{"compound": "rhombohedral KAlSbH", "space_group": "R3m, rhombohedral", "system": "biaxially strained by +2% in the (0001) plane", "method": "GGA-PBEsol", "static relative permittivity": 11}
{"compound": "tetragonal ordered Hg0.2Zn0.8S", "space_group": "I-4, tetragonal", "system": "biaxially strained by -0.8% in the (001) plane", "method": "GGA-PBEsol", "static relative permittivity": 11}
{"compound": "Na4Be4As3P", "space_group": "I4mm", "method": "r²SCAN", "static relative permittivity": 13}
{"compound": "monoclinic PbZnSeTe", "space_group": "Cc, monoclinic", "method": "r²SCAN", "remark": "doubtful: this method may have relaxed the cell to another structure than the given one", "static relative permittivity": 18}
{"compound": "monoclinic BaZrSi2O7", "space_group": "C2, monoclinic", "method": "r²SCAN", "static relative permittivity": 13}
{"compound": "tetragonal Y2Pd2O5", "space_group": "P42/m, tetragonal", "method": "r2SCAN+D3(BJ)-ATM", "static relative permittivity": 17}
{"compound": "α-Zn2V2O7", "space_group": "C2/c, monoclinic", "system": "uniaxially strained by -1.5% along [001]", "experiment": "unstrained Zn2V2O7 (C2/c): static permittivity = 9.67 (polycrystal, microwave dielectric measurement)", "method": "GGA-PBEsol", "static relative permittivity": 10}
{"compound": "orthorhombic TiSi2C3", "space_group": "Pmm2, orthorhombic", "method": "GGA-PBEsol", "remark": "doubtful", "static relative permittivity": 16}
{"compound": "trigonal BaRhO6I", "space_group": "P312, trigonal", "method": "r2SCAN+D3(BJ)", "static relative permittivity": 9}
{"compound": "monoclinic LaYMo2N6", "space_group": "Pm, monoclinic", "system": "uniaxially strained by +1.2% along [001]", "method": "r²SCAN", "static relative permittivity": 24}
{"compound": "monoclinic Mg3HfZr2N6", "space_group": "C2/m, monoclinic", "method": "GGA-PBEsol", "static relative permittivity": 47}
{"compound": "tetragonal MgGa2SiP4", "space_group": "I-42m, tetragonal", "method": "GGA-PBEsol", "static relative permittivity": 12}
{"compound": "cubic AgInC4N4", "space_group": "P-43m, cubic", "system": "P = 6 GPa", "method": "LDA", "static relative permittivity": 4}
{"compound": "rhombohedral BaTiO3", "experiment": "static permittivity = 500 (trigonal, 173 to 203 K, approximate, below 1e8 Hz)", "method": "GGA-PBEsol", "remark": "doubtful: two programs disagree under PBEsol", "static relative permittivity": 57}
{"compound": "tetragonal Rb2MgGeTe4", "space_group": "I-42m, tetragonal", "system": "biaxially strained by -0.8% in the (100) plane", "method": "r²SCAN", "remark": "doubtful", "static relative permittivity": 8}
{"compound": "trigonal LiAlSe2", "space_group": "P-3m1, trigonal", "method": "GGA-PBEsol", "static relative permittivity": 16}